Sn (tin) [P6/mmm] | DFT-r2SCAN | cell volume per atom 27 Å^3/atom [lab value: Sn (I41/amd): volume = 27.06 Å³/atom (298 K, diffraction)]
NiMnSb2O8 [Cmmm] | DFT-r2SCAN | ΔHf -1.7 eV atom⁻¹
BAl4PSb4 [R3m] | DFT-HSE06 (remark: doubtful: it includes the strain energy of another functional's geometry) | ΔHf -0.1 eV atom⁻¹
BaP2O4H4 [Ccce], +0.5% uniaxial strain along [001] | rev-vdW-DF2 | effective mass of electrons 0.74 m_0
BaMoSe3 [Pm-3m] | DFT-PBEsol (remark: doubtful) | S-wave velocity of the polycrystalline material 2.095 km/s | ΘD (elastic) 239.9 K
Ag3SO4F [P-43m] | DFT-PBEsol | effective mass of electrons 0.41 m_0
Hf2P3 [Cmcm] | DFT-r2SCAN | electronic DOS in a window of about ±0.2 eV centered on the Fermi energy 0.408 states/eV per atom
BaSrPt2Zn3 [Cm] | HSEsol | electronic DOS in a window of about ±0.2 eV centered on the Fermi energy 0.361 states/eV per atom